DFT results

- Na-La-Zn-Sn compound NaLaZn$_{2}$Sn$_{2}$ [P6$_{3}$/mmc, no. 194]: r²SCAN bulk modulus 42 GPa
- thallium copper telluride TlCuTe [P4/nmm, no. 129]: r²SCAN+rVV10 net magnetic moment 0.00 μB per atom
- niobium beryllium carbide NbBe$_{2}$C$_{2}$ [P$\bar{3}$m1, no. 164]: r²SCAN bulk modulus 252 GPa
- Rb3I2Br [Immm]: HSE06 theoretical least direct gap 4.92 eV
- terbium nickel antimonide TbNiSb$_{2}$ [P4/nmm, no. 129]: r²SCAN (remark: 4f moments left out) net magnetic moment 0.00 μB per atom
- magnesiochromite (magnesium chromite): r²SCAN+rVV10 formation energy -2.68 eV per atom [experiment: formation enthalpy = -1784 kJ/mol (298.15 K, assessed experimental thermochemistry)]
- cesium sodium zirconium fluoride CsNaZrF$_{6}$ [F$\bar{4}$3m, no. 216]: a learned potential, on a structure that the potential relaxed and DFT didn't volume by a learned potential, on a structure that it relaxed and DFT didn't 18.45 Å³ per atom, formation energy by a learned potential, on a structure that it relaxed and DFT didn't -3.607 eV per atom, energy above rivals by a learned potential, on a structure that it relaxed and DFT didn't 34 meV per atom
- AlThSbO6 [P312]: HSE06 theoretical band gap 5.66 eV
- beryllium selenate [I$\bar{4}$, no. 82]: r²SCAN formation energy -1.43 eV per atom [experiment: BeSeO4 (phase not stated): formation enthalpy = -884.6 kJ/mol, or -1.528 eV/atom (single crystal, 298.15 K, solution calorimetry)]
- europium orthosilicate [Ama2, no. 40]: r²SCAN volume 14.5 Å³ per atom [experiment: Eu2SiO4 (Pnma): volume = 14.10 Å³/atom (diffraction)]
- silver indium tin selenide AgInSnSe$_{4}$ [I$\bar{4}$, no. 82]: HSE06+D3 theoretical band gap 1.59 eV [experiment: AgInSnSe4 (tetragonal): band gap = 0.94 eV]
- alpha-calcium chromite: r²SCAN+U density 4.22 g/cm³, energy above competing phases 9 meV/atom [experiment: CaCr2O4 (phase not stated): density = 4.8 g/cm³ (pycnometry)]
- ZnTh$_{2}$TiP$_{2}$N$_{8}$ [C2, no. 5]: PBEsol density 7.45 g/cm³
- InOCl [Pmmn]: DD-r²SCANH with spin-orbit coupling theoretical band gap 5.45 eV
- iron boride Fe$_{2}$B$_{7}$ [C2/m, no. 12]: r²SCAN formation energy -0.10 eV per atom
- cesium potassium indium phosphide Cs$_{2}$KInP$_{2}$ [Ibam, no. 72]: r²SCAN formation energy -0.56 eV per atom
- sodium barium hydride NaBaH$_{3}$ [I4/mcm, no. 140]: r²SCAN net magnetic moment 0.00 μB per atom
- strontium manganese silicide SrMnSi [P4/nmm, no. 129]: r²SCAN largest atomic moment 3.89 μB, magnetisation 0.00 T, size of the spin polarisation at Fermi level 0.0 %, lead of parallel spins over the best other order -278 meV per magnetic atom
- RuClF$_{4}$ [C2/m, no. 12]: r²SCAN+rVV10 net magnetic moment 0.00 μB per atom
- Ca-Ni compound CaNi$_{3}$ [R$\bar{3}$m, no. 166]: PBEsol largest atomic moment 0.36 μB, magnetisation 0.16 T, size of the spin polarisation at Fermi level 25 %, lead of parallel spins over the best other order 5 meV per magnetic atom
- ZrFe4Zn4Al4 [I4/mmm]: r²SCAN formation energy -0.21 eV per atom
- FeRuTe4 [P2/m]: r²SCAN density 8.32 g/cm³, energy above competing phases 20 meV/atom, cohesive energy 3.56 eV/atom
- titanium molybdenum antimonide Ti$_{5}$MoSb$_{2}$ [I4/mcm, no. 140]: r²SCAN net magnetic moment 0.00 μB per atom
- lithium yttrium selenide LiYSe$_{2}$ [P3m1, no. 156]: r²SCAN volume 25.3 Å³ per atom
- hafnium iron silicide HfFe$_{2}$Si$_{2}$ [Pbcm, no. 57]: PBE largest atomic moment 1.38 μB, magnetisation 0.00 T, size of the spin polarisation at Fermi level 0.0 %, lead of parallel spins over the best other order -47 meV per magnetic atom
- NaCo2Mo2O10H3 [C2/m]: r²SCAN+U net magnetic moment 0.00 μB per atom
- ilmenite-type NiMnO3 [R-3]: derived from a Pourbaix diagram (r²SCAN+U, with tabulated energies of ions and oxides) largest driving force per Mn atom to decompose in water at pH 14 from 0.6 to 1.5 V 0.70 eV
- USeS [Immm, no. 71]: r²SCAN density 8.13 g/cm³, cohesive energy 5.32 eV/atom, states at Fermi level 0.525 per eV per atom
- Th-Ni-Pb compound ThNiPb [F$\bar{4}$3m, no. 216]: r²SCAN density 11.37 g/cm³, energy above competing phases -102 meV/atom, cohesive energy 5.04 eV/atom
- potassium actinium tin oxide KAcSn$_{2}$O$_{6}$ [I$\bar{4}$2m, no. 121]: HSE06 theoretical band gap 3.18 eV
- cubic potassium bismuthide [Fm$\bar{3}$m, no. 225]: r²SCAN net magnetic moment 0.00 μB per atom
- cesium thallium telluride CsTlTe$_{2}$ [I4/mcm, no. 140]: r²SCAN+rVV10 theoretical least direct gap 1.01 eV